First-principles data

[PBE+D3(BJ)] NbPtSSe3 (P3m1): density of states within about 0.2 eV of the Fermi energy = 0.483 states/eV per atom
[PET-OMat-S (machine-learned potential)] Ni2CoRuSi8 (P4mm), -4.5% biaxial strain in the (100) plane: V/N = 13.1 Å³ per atom
[PBEsol] ordered Hf0.5Zr0.5Se2, two-dimensional structure, -2.4% uniaxial strain in its plane, at right angles to a shortest lattice vector: ionization potential (IP) = 5.30 eV
[GW (G₀W₀@PBE)] WO3 (Pm-3m), -3% uniaxial strain along [110], other dimensions held: calculated bandgap = 1.04 eV [observed: WO3 (P21/c): band gap = 2.8 eV (n-type)]
[PBE+D3(BJ)] ordered MoS1.5Se0.5 (P3m1), +3% biaxial strain in the (0001) plane: energy relative to the unstrained structure = 24.34 meV/atom, mean in-plane stress σ_∥ (positive = tensile) = 7.157 GPa
[SevenNet-l3i5 (machine-learned potential)] ordered Ta0.25Nb0.75N (R-3m), at 2 GPa: V/N = 10.9 Å³ per atom
[HSE06@PBE] Ga2AlP3 (I-4m2): calculated bandgap = 2.32 eV
[vdW-DF-C09] Ta2NiO6 (P-1): largest atomic spin magnetic moment = 1.534 μ_B [observed: Ta2NiO6 (P42/mnm): ordered moment = 1.6 μB (for Ni, 1.5 K, neutron powder diffraction)]
[PBE] Fe (I4/mmm), +2% biaxial strain in the (001) plane, other dimensions held: density of states within about 0.4 eV of the Fermi energy = 1.396 states/eV per atom, largest atomic spin magnetic moment = 1.671 μ_B, energy relative to the unstrained structure = 13.72 meV/atom, mean in-plane stress σ_∥ (positive = tensile) = 10.03 GPa [observed: unstrained Fe (fcc, Fm-3m): ordered moment = 0.7 μB (for Fe, metastable fcc phase)]
[r²SCAN] ZnPbSSe (P4/mmm): formation enthalpy = -0.45 eV per atom
[r²SCAN] AlGaLi2O4 (C2/m): electron effective mass = 0.49 m₀
[PBE+D3] BiSb (P21/m), -1% uniaxial strain along [001]: V/N = 33.3 Å³ per atom
[PBE] Al8NaBa (Cmmm): V/N = 22.6 Å³ per atom
[r²SCAN] Y2Pd2Pb (P4/mbm), +0.5% uniaxial strain along [001]: lattice parameter a = 7.773 Å, unit-cell edge length c = 3.732 Å, density ρ = 8.805 g/cm3, mean NN distance = 2.871 Å, smallest first-neighbour distance of palladium = 2.745 Å, longest Pd–X distance (X = first-shell neighbor) = 3.073 Å [observed: unstrained Y2Pd2Pb (P4/mbm): a = 7.726, c = 3.678 Å (diffraction)]
[LDA] CuLa4LiO8 (Cmmm): V/N = 12.4 Å³ per atom [observed: volume = 12.96 Å³/atom (diffraction)]
[PBEsol] IrSr2O4 (I4/mmm): lattice parameter a = 3.907 Å, unit-cell edge length c = 12.57 Å, density ρ = 7.469 g/cm3, mean NN distance = 2.109 Å [observed: a = 3.89, c = 12.92 Å (K2MgF4 type)]
[PBEsol] PdIrMn2 (C2/m), +2% biaxial strain in the (001) plane: density of states within about 0.4 eV of the Fermi energy = 0.953 states/eV per atom, largest atomic spin magnetic moment = 3.157 μ_B, energy relative to the unstrained structure = 9.172 meV/atom, mean in-plane stress σ_∥ (positive = tensile) = 5.401 GPa
[PBE] InAl3As4 (R3m), +0.8% biaxial strain in the (0001) plane: calculated lowest direct bandgap = 0.745 eV
[HSE06] VTaSnS6, two-dimensional structure: magnetization M = 0.22 Bohr magnetons per atom
[HSE06+D3(BJ)] MgCdHF3 (Cmcm), +0.5% biaxial strain in the (001) plane: calculated bandgap = 6.01 eV
[r²SCAN] Sc3Ge2N3O4 (I-4m2): formation enthalpy = -1.77 eV per atom
[PBE+D3(BJ)] ordered ZnS0.4Se0.6 (I-4m2): directionally averaged hole effective mass (harmonic mean) = 0.284 m₀
[GFN1-xTB (tight binding)] rhombohedral MoS2, +1.5% biaxial strain in the (0001) plane (remark: doubtful: it relaxed to a cell whose proportions differ from the given one's by over 8%; without LO-TO splitting): top zone-centre optical mode = 394 cm^-1 [observed: unstrained MoS2 (P63/mmc): highest zone-centre phonon = 470 cm⁻¹ (300 K, infrared reflectivity)]
[LDA] CdZnS2 (P3m1), +3% biaxial strain in the (0001) plane, other dimensions held: electron effective mass = 0.11 m₀
[MACE-MPA-0 (machine-learned potential)] Ti3TaSi4 (Pmmm): frequency of the lowest Γ-point optical mode (negative values denote imaginary frequencies) = 34.89 cm^-1
[HSEsol] ordered In0.5Ga0.5S, two-dimensional structure (remark: doubtful): electron affinity (EA) = 4.13 eV
[PBEsol] VTiC2 (R-3m): density of states within about 0.2 eV of the Fermi energy = 0.403 states/eV per atom, average band velocity magnitude at E_F = 4.211 10⁵ m/s, directionally averaged bare plasma frequency = 4.721 eV, intraband plasma energy for polarisation parallel to the basal plane = 4.663 eV, Drude plasma energy ħω_p along the c axis = 4.835 eV, direction-averaged ρλ = 10.58 10⁻¹⁶ Ω m²
[r²SCAN] Mn2RbCs2F9 (P63/mmc): magnetization M = 0.57 Bohr magnetons per atom
[PBE+D3(BJ)] Zr2S3Se (P-6m2): density ρ = 4.441 g/cm3, mean NN distance = 2.595 Å, lattice parameter a = 3.571 Å, unit-cell edge length c = 24.21 Å, mean Zr-site bond distance (CN = 6) = 2.608 Å
[MACE-MPA-0 (machine-learned potential)] alpha-Pt2Si, +2.4% biaxial strain in the (110) plane (remark: doubtful): frequency of the lowest Γ-point optical mode (negative values denote imaginary frequencies) = 130.5 cm^-1
[PET-OMat-S (machine-learned potential)] CuGaRbN2 (P-4m2), +2% uniaxial strain along [001]: V/N = 18.0 Å³ per atom
[HSE06@PBE] AlIn2Sb3 (C2221), on the lattice of Ga2AlSb3: calculated lowest direct bandgap = 1.535 eV